First-principles data

Cd₅Al₆O₁₄ in #36; r²SCAN; volume: 12.4 Å³/atom
NaBiTi₂O₆ in #26; HSE; calculated band gap: 3.75 eV; vs observed: Bi0.5Na0.5TiO3 (rhombohedral perovskite, R3c): band gap = 3.3 eV
Mo₃O₈ in #12; r²SCAN+U; net moment: 0.00 μB/atom
pyrochlore Sc₂Si₂O₇ in #227; HSE; calculated band gap: 5.67 eV
La3Mg3HfTaO12 in Fddd; r²SCAN; calculated band gap: 4.79 eV
FeGaN₂ in #122; HSE; calculated band gap: 3.14 eV
Ta₂VC₃ in #164; r²SCAN; density: 11.85 g/cm³; energy above competing phases: 48 meV/atom; cohesive energy: 7.85 eV/atom; states at Fermi level: 0.31 per eV per atom
ordered Hg₀.₂₅Cd₀.₇₅Te₀.₂₅Se₀.₇₅ in #160; r²SCAN+rVV10; bulk modulus: 50 GPa